Compound, Symmetry, System, Method, Volume [Å³/atom], measured
WNi, "P4/mmm, tetragonal", -1.2% biaxial strain in the (001) plane, PBEsol, 13, -
PbSnTe2, "R-3m, rhombohedral", -, CHGNet 0.3.0 (machine-learned potential), 34, -
ordered K0.5Li0.5Te, "P63/mmc, hexagonal", at 1.5 GPa, PBEsol, 32, -
CoNb3S6, "P6322, hexagonal", -3% biaxial strain in the (0001) plane, SevenNet-0 (machine-learned potential), 16, -
NbP, "Pnma, orthorhombic", -, LDA, 16, -
BaCd2P2, "P-3m1, trigonal", -, CHGNet 0.3.0 (machine-learned potential), 26, -
CsKCa2P2, "Pmmm, orthorhombic", -, PBEsol, 35, -
ThAu2Al2, "P4/nmm, tetragonal", -, PET-OMat-S (machine-learned potential), 20, -
Co3Pd, "C2/m, monoclinic", -1.5% biaxial strain in the (001) plane, PBEsol, 11, -
HfZr3O8, Pm-3m, -, SevenNet-l3i5 (machine-learned potential), 11, -
B1 PbTe, -, at 1 GPa, PET-OMAD-S (machine-learned potential), 33, PbTe (Fm-3m) at ambient pressure: volume 33.73 Å³/atom (diffraction)
Si11C, "Pm, monoclinic", +0.5% biaxial strain in the (001) plane, PBE, 19, -
Sc2InN3, "Immm, orthorhombic", -, PET-OMAD-S+D3(BJ) (machine-learned potential), 11, -
Na2PbPBr, "Cmmm, orthorhombic", -, PET-OMAD-S (machine-learned potential), 28, -
GaSb, "P4/mmm, tetragonal", at 6 GPa, PBE, 22, -
marcasite-type RuAs2, -, +3% biaxial strain in the (001) plane, r²SCAN, 18, unstrained RuAs2 (Pnnm): volume 16.61 Å³/atom (diffraction)